Simulation summary

formula  space group  system  functional  remark  result  measured
tantalum pentoxide  I4/mmm, tetragonal  -  PBEsol  -  atomic volume 18.9 Å³ per atom  Ta2O5 (Pmmm): volume 12.73 Å³/atom (diffraction)
Sn2Ag2Au  Aea2, orthorhombic  -  r²SCAN  doubtful: it includes the strain energy of another functional's geometry  E_f 0.10 eV atom⁻¹  -
Cu2Na2TeO6  C2/m, monoclinic  under uniaxial strain of +1.5% in the [001] direction, other dimensions fixed  PBEsol  -  net magnetic moment μ 0.00 μB/atom  -
C15 CaNi2  Fd-3m  -1.2% biaxial strain in the (001) plane  PET-OMAD-S (machine-learned potential)  -  strain energy Es 2.057 meV/atom; average in-plane normal stress (+ tensile, − compressive) -1.923 GPa  -
WTiHfN3  P3m1, trigonal  -  PET-OMAD-S (machine-learned potential)  without LO-TO splitting  ω_max(Γ) 584 1/cm  -
ordered In0.5Ga0.5Te  -  2D form  LDA  -  minimum optical phonon frequency ω_min at the Γ point (imaginary modes negative) 36.02 1/cm  -
ordered GaTe0.5Se0.5  P-6m2, hexagonal  under uniaxial strain of -0.8% in the [1-100] direction  PBE+D3(BJ)  -  atomic volume 27.1 Å³ per atom  -
zinc-blende BeSe  F-43m  -3.6% uniaxial strain along [111]  GW (G0W0 from LDA)  -  calculated direct band gap 5.318 eV  unstrained BeSe (zincblende, F-43m): smallest direct gap 5.5 eV (direct gap at zone centre)